{"formula": "nickel digermanide", "sg": "No. 225", "xc": "DFT (PBEsol)", "magnetic moment per atom [μ_B/atom]": 0.0}
{"formula": "Pb2OF2", "sg": "No. 137", "xc": "G0W0@r²SCAN (with r²SCAN's spin-orbit coupling added)", "calculated minimum direct band gap (G0W0+SOC) [eV]": 4.79, "calculated E_g,dir − E_g (G0W0+SOC) [eV]": 0.14}
{"formula": "silicon carbide", "sg": "No. 205", "xc": "r²SCANh", "magnetic moment per atom [μ_B/atom]": 0.0}
{"formula": "RuP4", "sg": "P21/c", "case": "(010) surface", "xc": "r2SCAN meta-GGA", "specific surface energy [J/m²]": 1.5}
{"formula": "NiAs-type PtSn", "sg": "P63/mmc", "xc": "r²SCAN+rVV10", "volume per atom [A^3/atom]": 20, "lab value": "volume 19.81 Å³/atom (diffraction)"}
{"formula": "Au3Cs2Br", "sg": "No. 164", "xc": "r²SCAN, from the optical spectrum", "conduction-electron plasma energy [eV]": 4.54}
{"formula": "GaCo3Cu4O8", "sg": "No. 166", "xc": "r²SCAN+U", "ρ [g/cc]": 6.45, "signed distance to the hull of all other phases (positive above) [meV per atom]": 5}
{"formula": "Ni6FeMn", "sg": "No. 123", "xc": "r2SCAN meta-GGA", "volume per atom [A^3/atom]": 11}
{"formula": "W10Pr5Si10C3", "sg": "No. 65", "xc": "Meep, on r²SCAN", "WGP extinction ratio at λ = 365 nm [dB]": 38.4, "wire-grid pass-axis transmission (365 nm) [%]": 63}
{"formula": "BaAg2S2", "sg": "Pnma", "xc": "HSE06+D3", "calculated minimum direct band gap [eV]": 1.45, "calculated E_gap with SO coupling [eV]": 1.44, "ρ [g/cc]": 6.23, "signed distance to the hull of all other phases (positive above) [meV per atom]": -13}
{"formula": "AlCrVB2", "sg": "No. 63", "xc": "phonons alone in PBEsol, at 300 K", "electronic mean free path ℓ at T = 300 K [nm]": 5.0}
{"formula": "Sr3Ba2P3H", "sg": "No. 185", "xc": "r2SCAN meta-GGA", "ρ [g/cc]": 4.07, "signed distance to the hull of all other phases (positive above) [meV per atom]": 28, "E_coh [eV per atom]": 3.59}
{"formula": "OF9P", "sg": "No. 1", "xc": "r²SCAN+rVV10", "volume per atom [A^3/atom]": 14}
{"formula": "Pd5P8S2", "sg": "P21/c", "case": "(100) surface", "xc": "r²SCAN+rVV10", "specific surface energy [J/m²]": 0.2}
{"formula": "GaCuGe2Te6", "sg": "No. 21", "xc": "HSE06 hybrid DFT", "calculated minimum direct band gap [eV]": 0.51, "ρ [g/cc]": 5.59, "signed distance to the hull of all other phases (positive above) [meV per atom]": 25}
{"formula": "scandium molybdate", "sg": "No. 60", "xc": "r2SCAN meta-GGA", "bulk elastic modulus [GPa]": 33}